Calculated properties

formula  symmetry  functional  result  observed
MnO  Pa-3  r²SCAN+U  theoretical minimum direct band gap 1.25 eV  -
NdMn4Al8  I4/mmm  r2SCAN  formation enthalpy -0.35 eV/atom  -
calcium molybdenum oxide (CaMoO4)  Cmcm  r2SCAN  formation enthalpy -2.69 eV/atom  CaMoO4 (I41/a): formation enthalpy = -369.5 kcal/mol (298 K)
KCuSe  Cmcm  r²SCAN+rVV10  net magnetic moment μ 0.00 μ_B/atom  -
Re3S4Cl  P-1  PBE  cell volume per atom 23.6 Å^3/atom  -
CsCl-type thallous chloride  -  r2SCAN  high-frequency dielectric constant ε_∞ (r2SCAN) 4.93  electronic permittivity = 4.76 (293 K)
LiLa2SbN4  I-4  HSE06  theoretical band gap E_g 3.02 eV  -
LiEuSb  P6_3/mmc  r²SCAN+rVV10  net magnetic moment μ 2.33 μ_B/atom  -
LiCoP2O7  C2  r²SCAN+U  net magnetic moment μ 0.00 μ_B/atom  -
KNiRhF6  F-43m  r²SCAN+U  cell volume per atom 14.0 Å^3/atom  -
Sr2FeInO5  Pnma  r²SCAN+U  theoretical minimum direct band gap 2.46 eV  -
Mg2SiS4  I-42m  HSE06  net magnetic moment μ 0.00 μ_B/atom  -
BaAu2P4  Fddd  PBE  net magnetic moment μ 0.00 μ_B/atom  -
Ag2HgO2  C2/c  r²SCAN+rVV10  formation enthalpy -0.23 eV/atom  -
barium borate (BaB2O4)  P-1  G0W0 with the Bethe-Salpeter equation (from r²SCAN)  lowest direct excitonic transition energy from G₀W₀ and the Bethe–Salpeter equation 6.90 eV; theoretical exciton binding energy included in the optical gap 1.16 eV  -
GdTi2Os4B  P2/m  r2SCAN  largest atom-resolved magnetic moment 7.02 μ_B; magnetization 0.69 T; absolute spin polarisation at the Fermi level 1 %; energy gain of the FM state over the most stable alternative spin configuration 2 meV per magnetic atom  -